Calculated properties

* Si<sub>2</sub>SeS<sub>3</sub> [Cm]: GW (G₀W₀@r2SCAN) calculated band gap 4.51 eV
* Bi<sub>3</sub>S<sub>4</sub>Cl [C2/m]: HSE calculated band gap 1.12 eV
* Tl2Ca2US6 [C2/m, #12]: HSE calculated band gap 2.20 eV
* CsCuScCl5 [C2/c, #15]: HSE calculated band gap 3.14 eV
* Ca<sub>2</sub>YIn<sub>3</sub> [P4/mmm]: r²SCAN calculated band gap 0.00 eV
* Sr3SnN [Pm-3m]: r2SCAN+rVV10 calculated band gap 0.00 eV
* CoGaBrCl<sub>4</sub> [P-1]: HSE calculated band gap 3.90 eV
* YPd<sub>5</sub>Sb [P4/mmm]: r²SCAN calculated band gap 0.00 eV
* Cu2ZrTe3 [P21/m]: HSE calculated band gap 0.41 eV
* Ca2PdSb [P21/m]: r2SCAN+rVV10 calculated band gap 0.00 eV
* KSeO<sub>2</sub>Cl [P2<sub>1</sub>/m]: HSE calculated band gap 2.97 eV
* Se [Cc]: HSE calculated band gap 1.35 eV [expt.: Se (P3121): band gap = 1.85 eV]
* Sc<sub>4</sub>RhBi [P2<sub>1</sub>/m]: r²SCAN calculated band gap 0.00 eV
* Rb2MnSe2 [Ibam]: HSE calculated band gap 3.13 eV
* Ga2PuBr5 [Fmmm]: HSE calculated band gap 0.00 eV
* 1T-Sc<sub>2</sub>CCl<sub>2</sub>: HSE calculated band gap 1.63 eV